DFT results

Calculations on La2RuSe (No. 123) with HSE06 (remark: without LO-TO splitting) yield a highest phonon wavenumber at q = 0 (without LO–TO splitting) of 209 1/cm.
Calculations on BaZnTe2O7 (Ama2) (at 2.5 GPa) with r2SCAN (remark: without LO-TO splitting) yield a highest phonon wavenumber at q = 0 (without LO–TO splitting) of 799 1/cm.
With r2SCAN, we obtain for Hg3Zn2STe4 (Cm) (remark: without LO-TO splitting) a highest phonon wavenumber at q = 0 (without LO–TO splitting) of 285 1/cm.
Calculations on V4AuGa (No. 65) with MACE-MPA-0 (machine-learned potential) (remark: without LO-TO splitting) yield a highest phonon wavenumber at q = 0 (without LO–TO splitting) of 227 1/cm.
Calculations on ordered Mg0.25Cd0.5Hg0.25Te (No. 6) with PET-OMat-S (machine-learned potential) (remark: without LO-TO splitting) yield a highest phonon wavenumber at q = 0 (without LO–TO splitting) of 236 1/cm.
With PET-OMat-S (machine-learned potential), we obtain for V3Cu (No. 65) (at 10 GPa) (remark: without LO-TO splitting) a highest phonon wavenumber at q = 0 (without LO–TO splitting) of 301 1/cm.
With PET-OMat-S (machine-learned potential), we obtain for BaCaBeSb2 (Cmc21) (+1.6% biaxial strain in the (100) plane) (remark: without LO-TO splitting) a highest phonon wavenumber at q = 0 (without LO–TO splitting) of 333 1/cm.
Calculations on SrGeF6 (No. 148) with HSEsol+SOC (remark: without LO-TO splitting) yield a highest phonon wavenumber at q = 0 (without LO–TO splitting) of 666 1/cm.
With r²SCAN+D3(BJ), we obtain for 4Hb-TaS2 (+1% (0001) biaxial strain) (remark: without LO-TO splitting) a highest phonon wavenumber at q = 0 (without LO–TO splitting) of 397 1/cm. Experimentally, unstrained TaS2 (2H, P63/mmc) has a highest zone-centre phonon of 400 cm⁻¹ (Raman spectroscopy).
Calculations on L12 TaCo3 (No. 221) (+1.5% (001) biaxial strain) with HSE06 (remark: without LO-TO splitting) yield a highest phonon wavenumber at q = 0 (without LO–TO splitting) of 306 1/cm.
Calculations on CrRu2Ga (No. 225) (lattice fixed to that of CrMn2Ga) with PBEsol (remark: without LO-TO splitting) yield a highest phonon wavenumber at q = 0 (without LO–TO splitting) of 308 1/cm.
Calculations on Gd3ScO (No. 221) with HSE06 (remark: not the ground state; without LO-TO splitting) yield a highest phonon wavenumber at q = 0 (without LO–TO splitting) of 254 1/cm.